Simulation summary

DFT (PBEsol) gives Ti3Ga2B4 (P-6m2, no. 187) a volumetric mass density of 5.29 g/cm3, an energy relative to competing phases of 79 meV per atom and a DOS at E_F of 0.42 per eV per atom.
HSE06 hybrid DFT predicts that LuAuO2 (R-3m) has a calculated smallest direct band-gap energy E_g,dir of 3.55 eV and a calculated electronic band gap E_g with SOC included of 3.26 eV.
RPBE predicts that an orthorhombic triiron boride(011) slab (Pnma, no. 62) has a RPBE molecular adsorption energy of N2 of -0.50 eV.
r2SCAN meta-GGA predicts that SrSi (I41/acd) has a ΔE_f of -0.43 eV per atom. When SrSi (Cmcm) is measured, the formation enthalpy is -103.4 kJ/mol (powder, 298 K, Knudsen effusion mass spectrometry and weight loss).
r2SCAN+rVV10 gives Ta3Se (P4/ncc, no. 130) a ΔE_f of -0.40 eV per atom.
r2SCAN+rVV10 predicts that Ca2CdO3 (C2/m) has a volume of 13.3 Å^3/atom.
the study of doping limits (r2SCAN, against HSE06's band edges) gives CaPrAlO4 (I4mm, no. 107) an E_C − E_F at the n-type doping limit of -0.01 eV and a p-type Fermi level limit above E_v of 1.35 eV.
r2SCAN meta-GGA gives the (0001) surface of WBe3 (P-3m1) (slab: large) an adsorption energy of CO calculated with the r²SCAN functional of -0.90 eV.
r2SCAN meta-GGA predicts that Ca2Eu(BO3)2 (C2/c, no. 15) has a volume of 12.2 Å^3/atom.
r2SCAN meta-GGA predicts that an YNi2Si2(105) slab (I4/mmm, no. 139) (non-spin-polarized) has a workfunction of 3.88 eV.
HSE06+D3 gives Si2H2S3 (P-421c) a ΔE_f of -0.50 eV per atom.
r2SCAN+rVV10 predicts that Cs2LiY3Se6 (P321, no. 150) has a net magnetization of 0.00 μB per atom.